First-principles data

Crystal	Space group	Case	Method	Remark	Result	expt.
CaC4O4	I41/amd	-	hybrid DFT (HSE06)	-	lattice parameter a 6.929 Å; lattice parameter c 10.23 Å; mass per unit volume 2.058 g/cc; mean NN distance 1.363 Å; shortest nearest-neighbor distance 1.202 Å	a = 6.878, c = 10.201 Å (SrADC type, tetragonal, 300 K, X-ray diffraction)
Ca2CuPt3	R-3m	manganese replacing copper (Mn_Cu), site fraction 1/4	DFT (PBEsol)	-	average DOS within approximately ±0.4 eV of the Fermi level 0.514 states/eV per atom; spin polarisation near the Fermi level 2.03 %; total magnetization of the cell 3.813 Bohr magnetons; largest atomic spin magnetic moment 3.470 Bohr magnetons	-
CuRh4	R-3m	-	DFT (PBEsol)	-	calculated band gap 0.00 eV	-
In2Ga3AsSb4	R3m	-	DFT (r2SCAN)	-	volume per atom 30.0 A^3/atom	-
MgPtIn	I4mm	(100) surface, 15.6 Å film	hybrid DFT (HSE06)	-	workfunction 3.88 eV	-
Ag4CdGe2S7	Cc	chlorine replacing sulfur (Cl_S) (site 6 of 7), site fraction 1/14	DFT (PBEsol)	doubtful: the moment doesn't fit the electron count, so bands are partly filled on this k-mesh	total magnetization of the cell 0.889 Bohr magnetons; largest atomic spin magnetic moment 0.163 Bohr magnetons	-
Rb2Te5	C2/m	-	MACE-MPA-0 (machine-learned potential)	-	ΔHf -0.57 eV/atom	-
Pt2ScSn	P63/mmc	gallium replacing tin (Ga_Sn), site fraction 1/8	DFT (r2SCAN)	-	average DOS within approximately ±0.4 eV of the Fermi level 0.420 states/eV per atom	-
InAl5As6	R3	-	hybrid DFT (HSE06)	-	calculated largest Eg near the Fermi energy 2.268 eV; calculated electronic gap between occupied and empty levels 2.268 eV	-
monoclinic InO4V	C2/m	niobium replacing indium (Nb_In) (site 1 of 2), Nb doping level: 25%	TASK	-	total magnetization of the cell 2 Bohr magnetons; largest atomic spin magnetic moment 0.970 Bohr magnetons	-
α-KTe	-	strontium replacing potassium (Sr_K) (site 1 of 2), site fraction 1/18	DFT (r2SCAN)	-	lattice parameter a 9.543 Å; lattice parameter c 6.441 Å; ⟨d⟩ from the doped site to its 6 NNs 3.341 Å; relative variation of the volume per atom -1.889 %	-
NiO6Pb2Pt	R3	neutral oxygen-site vacancy (V_O) (site 2 of 2), cell size N_atoms = 40	hybrid DFT (HSE06)	not the ground state	average DOS within approximately ±0.4 eV of the Fermi level 0.049 states/eV per atom; spin polarisation near the Fermi level -21.53 %; total magnetization of the cell 8 Bohr magnetons; largest atomic spin magnetic moment 1.735 Bohr magnetons	-